Formula  Space group  System  Method  Remark  Result  observed
half-Heusler TiNiGe  F-43m  -  PBEsol  -  bulk modulus B_0 160 GPa  -
hexagonal close-packed Os  -  (0001)-plane biaxial strain: +0.8%  PBEsol  -  mean atomic volume 14.1 Å³/atom  unstrained Os (P63/mmc): volume 13.98 Å³/atom (diffraction)
calcium magnesium sulfide CaMg₃S₄  Pm3̄m  -  PBE  -  electron effective mass 0.34 m_e  -
O3-RhNaO₂  -  -  PBEsol  -  mean atomic volume 10.7 Å³/atom  volume 10.75 Å³/atom (diffraction)
layered perovskite TiSr₂O₄  -  (001)-plane biaxial strain: -3%  PBEsol  -  mean atomic volume 12.9 Å³/atom  unstrained TiSr2O4 (I4/mmm): volume 13.58 Å³/atom (diffraction)
rhombohedral YOF  R-3m  at 2.5 GPa  HSE06  -  theoretical bandgap energy 6.77 eV  YOF (R-3m) at ambient pressure: band gap 7.2 eV (powder)
Zr₄CN₃  P4/mmm  in the unit cell of Ti₄CN₃  PBEsol  -  theoretical bandgap energy 0.00 eV  -
vacancy-ordered double perovskite SnRb₂Cl₆  -  -  LDA  -  theoretical smallest valence-to-conduction band gap at the same k-point 1.753 eV  optical gap 4.42 eV (powder, diffuse reflectance)
zinc-blende CdS  -  -  GW (G0W0@PBE)  -  theoretical smallest valence-to-conduction band gap at the same k-point 1.985 eV  band gap 2.42 eV (sphalerite, 298 K)
AlBAs2  R3m  -  HSE06@PBE  -  theoretical bandgap energy 1.09 eV  -
half-Heusler TiIrSb  F-43m  -  PBEsol  -  elastic constant C44 73.19 GPa; Poisson's ratio from the Hill-averaged bulk and shear moduli 0.327; longitudinal sound velocity v_l (polycrystalline) 5.000 km/s; polycrystalline transverse sound velocity 2.537 km/s; Debye temperature (elastic) 317.4 K  -
calcium aluminum carbide CaAl₂C₂  P3̄m1  -  PBEsol  without LO-TO splitting  top zone-centre optical mode 594 cm-1  -